Simulation summary

Task: estimate the HSE06@PBE result for a (11$\bar{2}$0)-oriented ZrSiC$_{2}$ surface (R3m) (thickness t = 9.9 Å).
Answer: valence band maximum below the vacuum level 3.98 eV

Q: What does PBE+D3(BJ) give for a sheet of Td-WTe$_{2}$ (thickness of 2 layers)?
A: The average nearest-neighbour interatomic distance is 2.742 Å, the distance between the outermost atomic planes is 10.99 Å and the average interlayer distance d is 6.822 Å.

Q: What does PBE+D3(BJ) give for a sheet of MnBiSbTe$_{4}$ (R3m) (1 ML)?
A: The average nearest-neighbour interatomic distance is 2.944 Å, the distance between the outermost atomic planes is 10.74 Å and the a-axis lattice constant is 4.224 Å.

Task: estimate the PBEsol result for a (100)-oriented ZrTiGe$_{2}$Si$_{2}$ surface (C2) (thickness t = 4.4 Å).
Answer: specific surface energy 1.50 J/m^2

Q: What does LDA give for a $\mathrm{Cl_{O}}$ center (site 5 of 5) in Y$_{2}$GeSiO$_{7}$ (Cm) (1 out of 21) (remark: doubtful: it includes the strain energy of another functional's geometry)?
A: The substitution energy E$_{sub}$ is 5.34 eV.

Task: estimate the vdW-DF result for PbSiGe$_{10}$ (P1).
Answer: heat of formation 0.22 eV/atom

Task: estimate the LDA result for a (100)-oriented MgZn$_{2}$O$_{3}$ surface (C2/m) (thickness t = 8.9 Å).
Answer: computed bandgap energy 0.52 eV
When MgZn2O3 (alloy, P63mc) is measured, the band gap is 3.99 eV (film, optical transmission).

Q: What does r2SCAN give for a (110)-oriented beta-SrSi$_{2}$ surface (I4$_{1}$/amd) (thickness t = 14.0 Å)?
A: The specific surface energy is 0.72 J/m^2.

Task: estimate the SevenNet-0 (machine-learned potential) result for Ba6SiGeI4(0 1 0) (No. 43) (10.7 Å thin film).
Answer: specific surface energy 0.16 J/m^2

Q: What does r2SCAN give for a (001) film of HfC (about 12 Å thick, with Zr for the outermost Hf)?
A: The work function Φ is 3.84 eV.

Task: estimate the rev-vdW-DF2 result for a neutral $\mathrm{Va_{S}}$ center (next to 3 Ta) in WTaS$_{4}$ (P$\bar{6}$m2) (supercell of 24 atoms).
Answer: density of states within about 0.4 eV of the Fermi energy 0.248 states/eV per atom

Task: estimate the PBE result for CSi3 (P2/m).
Answer: density of states within about 0.4 eV of the Fermi energy 0.164 states/eV per atom

Task: estimate the r2SCAN result for a $\mathrm{Si_{Al}}$ center in CuPt-ordered Ga$_{0.5}$Al$_{0.5}$As (1 out of 7).
Answer: a-axis lattice constant 4.000 Å, c-axis length 19.75 Å, mean dopant-site bond length (CN = 4) 2.398 Å and lattice volume change on a per-atom basis -0.032 %

Task: estimate the r2SCAN result for a neutral Se vacancy in 2H-TaSe2 (P63/mmc) (24-atom cell, Ta-rich) (remark: doubtful: it includes the strain energy of another functional's geometry).
Answer: E$_{f}$ 0.85 eV

Task: estimate the LDA result for a $\mathrm{Bi_{Zn}}$ center in ZnSiPAs (R3m) (1 out of 7).
Answer: density of states within about 0.4 eV of the Fermi energy 0.322 states/eV per atom

Task: estimate the PBE+D3(BJ) result for a sheet of BiSbSeTe2 (P2/m) (3 layers) (remark: doubtful: the gap is so narrow that the bands may be inverted).
Answer: harmonic mean of the directional hole effective masses 0.414 m_0